HISS+SOC predicts that Ti$_{3}$FeRu$_{5}$Si$_{3}$ (#44) has a calculated energy band gap of 1.20 eV.

HSE gives the (010) LaBiO$_{3}$ surface (#14) (t$_{film}$ = 6.3 Å) a calculated energy band gap of 3.77 eV.

AM05 gives the (11-20) surface of YCuSe2 (P3m1) (8.1 Å film) a calculated energy band gap of 1.59 eV.

HSE06+D3(BJ) predicts that HfZrVSe6 (R3) has a calculated energy band gap of 0.00 eV.

r²SCAN0 predicts that LaSc$_{2}$AlO$_{6}$ (#146) has a calculated energy band gap of 7.43 eV.

DFT-LDA predicts that the (10$\bar{1}$1) BaGa$_{2}$Ge$_{2}$ surface (#164) (t$_{film}$ = 13.4 Å) has a calculated energy band gap of 0.00 eV.

r²SCAN+SOC predicts that the (001) Y$_{3}$PSb$_{2}$ surface (#139) (t$_{film}$ = 8.9 Å) has a calculated energy band gap of 0.00 eV.

HSE gives the (001) RhSnTe surface (#14) (t$_{film}$ = 12.0 Å) a calculated energy band gap of 0.00 eV.

In experiments on TiNi2Sn (Fm-3m), the band gap is 0 eV (Heusler, a metal, no gap). GGA-PBEsol gives TiNi2Sn (Fm-3m) a calculated energy band gap of 0.00 eV.

HSE gives the (110) HfFeRhAl surface (#216) (t$_{film}$ = 4.3 Å) a calculated energy band gap of 0.00 eV.

Experiment gives bulk TiO2 (phase not stated) a band gap of 3.2 eV (bulk). MS2 gives the (100) ramsdellite-type titania surface (t$_{film}$ = 9.4 Å) a calculated energy band gap of 3.21 eV.

r²SCAN+rVV10 gives the (11-20) surface of YO (R-3m) (10.7 Å film) a calculated energy band gap of 0.00 eV.

DFT-LDA gives AuAsTe (Cm) a calculated energy band gap of 0.00 eV.

PBEsol0 predicts that orthorhombic ordered In$_{0.25}$Al$_{0.25}$Ga$_{0.5}$Sb$_{0.25}$As$_{0.75}$ (Pmm2, orthorhombic) has a calculated energy band gap of 1.31 eV.

r²SCAN gives the (11$\bar{2}$0) CdHgSSe surface (#156) (t$_{film}$ = 6.3 Å) a calculated energy band gap of 1.85 eV.

Experiment gives Sb2S3 (Pnma) a band gap of 1.63 eV (300 K, direct). HSEsol gives stibnite antimony sulfide a calculated energy band gap of 1.75 eV.

r²SCAN gives AgNiPd$_{3}$Sn (#160) a calculated energy band gap of 0.00 eV.

HSE gives the (100) Sr$_{8}$Ag surface (#139) (t$_{film}$ = 6.8 Å) a calculated energy band gap of 0.00 eV.

When In5P2As3 (alloy, F-43m) is measured, the band gap is 0.79 eV (film, 77 K, photoluminescence). HISS predicts that In$_{5}$P$_{2}$As$_{3}$ (#5) has a calculated energy band gap of 1.08 eV.

GGA-PBEsol gives the (11$\bar{2}$0) Mg$_{4}$PtSi$_{2}$ surface (#166) (t$_{film}$ = 11.0 Å) a calculated energy band gap of 0.00 eV.

rev-vdW-DF2 predicts that niobium oxide dibromide (#2) has a calculated energy band gap of 0.71 eV.

HISS gives a slab cut parallel to the (10$\bar{1}$1) plane of Ta$_{5}$Nb$_{2}$Ni$_{6}$ (thickness ≈ 8 Å, indices referred to the ordered cell, V substituted for the outermost Nb) a calculated energy band gap of 0.00 eV.

HSE gives the (010) Ba$_{2}$IrO$_{3}$ surface (#71) (t$_{film}$ = 4.0 Å) a calculated energy band gap of 0.00 eV.

HSEsol+SOC gives Hf$_{3}$GaO (#63) a calculated energy band gap of 0.00 eV.